Computed values

formula & space group & system & theory & remark & result & measured \\
\hline
Cd4ZnSe5 & I-4 & - & HSE06 hybrid DFT & - & atomic volume 28 Å^3/atom & - \\
cubic Laves phase Mo$_2$Zr & - & tantalum replacing zirconium, 1 in 8 & r2SCAN meta-GGA & - & N(E) within ~0.4 eV of E$_F$ 0.550 states/eV per atom & - \\
SbGaTe3 & P21/m & sheet, 1 layer & r2SCAN+D3(BJ) & - & calculated smallest direct gap 0.617 eV & - \\
ScAgH4Cr2O10 & P-1 & - & DSH & - & calculated widest DOS gap near the Fermi level E$_F$ 4.394 eV; calculated highest occupied to lowest unoccupied eigenvalue gap 4.394 eV & - \\
Al$_6$Ba$_5$ & #187 & strontium replacing barium (16-fold site), 1 in 15 & GGA-PBEsol & - & N(E) within ~0.4 eV of E$_F$ 0.679 states/eV per atom & - \\
Ni$_4$RuSi$_{10}$ & #12 & platinum replacing nickel (site 2 of 2), 1 in 12 & DFT-LDA & doubtful: it includes the strain energy of another functional's geometry & substitution energy -0.1 eV & - \\
Zn$_4$FeSc$_5$ & #123 & (110)-oriented surface, 6.8 Å film & r2SCAN meta-GGA & - & net magnetic moment μ 0.0 μB/atom & - \\
langasite-type Ba$_3$Fe$_3$Si$_2$NbO$_{14}$ & - & - & r2SCAN+rVV10 & not the ground state & maximum atom-resolved spin moment 3.864 μ_B & ordered moment = 4.04 μB (for Fe, 1.5 K, neutron powder diffraction) \\
ZnRh$_2$La$_2$ & - & (001) film, about 12 Å thick (on the ordered crystal's own axes) & optB88-vdW & - & calculated energy band gap 0.0 eV & - \\
NiZnAs & P4/nmm & - & DFT-LDA & - & lowest zone-center optical phonon frequency (negative if imaginary) 95.96 cm⁻¹ & - \\
GaIn$_3$P$_2$Sb$_2$ & #1 & tin replacing antimony (site 2 of 2), 1 in 8 & WC & doubtful: it includes the strain energy of another functional's geometry & substitution energy 0.6 eV & - \\
LaSrGe$_4$ & #119 & (100)-oriented surface, 6.7 Å film & HSE06 hybrid DFT & doubtful: it includes the strain energy of another functional's geometry & E$_{surf}$ 0.8 J/m^2 & - \\
Zn$_3$Au$_4$Ti & #123 & neutral vacant titanium site, 32-atom cell & r2SCAN meta-GGA & - & mean outward NN displacement Δr around the defect -0.069 Å; maximum atomic displacement in the host lattice 0.072 Å & - \\
SnZn$_3$Pt$_4$Ca$_2$ & #115 & neutral vacant zinc site (8-fold site), 30-atom cell & r2SCAN meta-GGA & - & N(E) within ~0.4 eV of E$_F$ 0.334 states/eV per atom & - \\
L12 Rh$_3$Ti & - & - & MS-B86bl & - & N(E) within ~0.4 eV of E$_F$ 0.844 states/eV per atom & - \\
NbTi$_5$HfN$_7$ & #44 & - & HSE06 hybrid DFT & - & N(E) within ~0.4 eV of E$_F$ 0.323 states/eV per atom & - \\
MgCdO2 & Pmmn & (010) surface, 9.0 Å film & MS0 & - & calculated energy band gap 1.7 eV & - \\
Al$_3$Ga$_7$ & #2 & neutral vacant gallium site (site 2 of 4), 30-atom cell & GGA-PBEsol & - & N(E) within ~0.4 eV of E$_F$ 0.398 states/eV per atom & - \\
NiBaSi & #129 & (100)-oriented surface, 12.0 Å film & rMS-RPBEl & - & N(E) within ~0.2 eV of E$_F$ 0.778 states/eV per atom & - \\
HfTa3C3 & R3m & Nb substituting for Ta (site 3 of 3), 1 in 12 & GGA-PBEsol & - & N(E) within ~0.4 eV of E$_F$ 0.420 states/eV per atom & - \\
FeCa$_6$N$_5$ & #193 & - & MS0 & doubtful: the cells may differ in a second way, such as a distortion that only some of them made, so their differences needn't come from the stated change & N(E) within ~0.4 eV of E$_F$ 0.195 states/eV per atom & - \\
TiTe & P4/nmm & sheet, 2 layers & PBEsol+DMFT & - & largest persistent d-electron local moment in the paramagnet 0.201 μ_B; largest instantaneous d-shell moment m$_{inst}$ 1.652 μ_B; quasiparticle mass enhancement 1.236 & - \\
Zr$_9$Hf$_3$O$_4$ & #155 & fluorine replacing oxygen (next to 3 Hf and 3 Zr), 1 in 8 & GGA-PBEsol & - & N(E) within ~0.4 eV of E$_F$ 0.609 states/eV per atom & - \\
Pb$_8$Se$_5$Te$_3$ & #12 & sulfur replacing tellurium (site 1 of 2), 1 in 9 & DD-PBE0 & - & calculated widest DOS gap near the Fermi level E$_F$ 0.709 eV; calculated highest occupied to lowest unoccupied eigenvalue gap 0.709 eV & - \\